Calculated properties

[GW (G0W0@PBE)] trigonal MgO₂Zn (P3m1, no. 156), (10-10) in-plane biaxial strain of +2%: calculated lowest direct bandgap = 3.221 eV [measured: MgO2Zn (alloy, P63mc): band gap 4.5 eV (film)]
[HSE06 hybrid DFT] Pb6SiO8 (P63mc), on the lattice of Sn6SiO8: calculated lowest direct bandgap = 2.887 eV
[TPSS] monoclinic AlN₄ScY₂ (P2/m, no. 10): calculated lowest direct bandgap = 0.310 eV
[DFT (PBEsol)] tetragonal O₄SiSn (I4₁md, no. 109), in the GeSiO₄ lattice: calculated lowest direct bandgap = 4.262 eV
[HSE06 hybrid DFT] monoclinic Cl₈ScTa (P2, no. 3): calculated lowest direct bandgap = 3.241 eV
[GW (G0W0@PBE)] tetragonal InN₃Sc₂ (I4/mmm, no. 139), -1.5% uniaxial deformation along [001]: calculated lowest direct bandgap = 1.486 eV
[optB88-vdW] monoclinic Al₂GaIn₂P₅ (Cm, no. 8), (100) in-plane biaxial strain of +1.5%: calculated lowest direct bandgap = 1.659 eV
[HSE06@PBE] LiNbO3 (C2/m), +1% biaxial strain in the (001) plane, other dimensions held: calculated lowest direct bandgap = 5.682 eV [measured: unstrained LiNbO3 (R3c): smallest direct gap 3.8 eV (single crystal, optical absorption)]
[PBE+D3] orthorhombic zinc germanium nitride (Pna2₁, no. 33), (001) in-plane biaxial strain of +1%: calculated lowest direct bandgap = 1.672 eV [measured: unstrained ZnGeN2 (Pna21): band gap 3.2 eV]
[DFT (PBE)] monoclinic hafnium titanate (P2₁/m, no. 11), in the HfZrO₄ lattice: calculated lowest direct bandgap = 2.412 eV
[GW (G0W0@PBE)] trigonal SSe₃W₂ (P3m1, no. 156), (0001) in-plane biaxial strain of -0.75% (remark: doubtful): calculated lowest direct bandgap = 1.879 eV
[PBE+D3(BJ)] Ga2Al4As3Sb3 (Cm), +0.75% biaxial strain in the (100) plane: calculated lowest direct bandgap = 0.399 eV
[HSE06 hybrid DFT] InAlO3 (P63/mmc): calculated lowest direct bandgap = 4.339 eV
[HSE06@PBE] monoclinic Ge₃N₈Si₃ (C2, no. 5), -1.2% uniaxial deformation along [001]: calculated lowest direct bandgap = 4.814 eV
[HSE06 hybrid DFT] CuAu-ordered GaInSb₂: calculated lowest direct bandgap = 0.247 eV [measured: Ga0.5In0.5Sb (alloy, F-43m): band gap 0.34 eV]
[RPBE] tetragonal GeO₈Sn₃ (I-42m, no. 121): calculated lowest direct bandgap = 0.911 eV
[PBEsol0] trigonal As₃In₄Sb (P3m1, no. 156), (0001) in-plane biaxial strain of +1.6% (remark: doubtful: the step to a band edge, which was taken from another method's bands, may not hold here): calculated lowest direct bandgap = 0.630 eV
[HSE06 hybrid DFT] monoclinic GeSi₂ (C2/m, no. 12), (001) in-plane biaxial strain of -3%: calculated lowest direct bandgap = 1.741 eV
[r²SCAN+D3(BJ)] rhombohedral sodium indate (R-3m, no. 166), in the AgInO₂ lattice: calculated lowest direct bandgap = 1.502 eV [measured: unstrained NaInO2 (R-3m): band gap 3.9 eV (powder)]
[GW (G0W0@PBEsol)] cubic CaZrO3 (Pm-3m), on the lattice of SrZrO3: calculated lowest direct bandgap = 5.211 eV
[r2SCAN meta-GGA] tetragonal Ba₂O₆TiZr (P4/mmm, no. 123), relaxed from P4mm: calculated lowest direct bandgap = 2.437 eV
[HSE06 hybrid DFT] rhombohedral AlGaMgO₄ (R3m, no. 160): calculated lowest direct bandgap = 4.435 eV
[HSE06@PBE] K2AuAs (Cmcm), +2% biaxial strain in the (001) plane, other dimensions held: calculated lowest direct bandgap = 1.617 eV
[DFT (PBEsol)] orthorhombic KTeTl (Pnma, no. 62): calculated lowest direct bandgap = 0.899 eV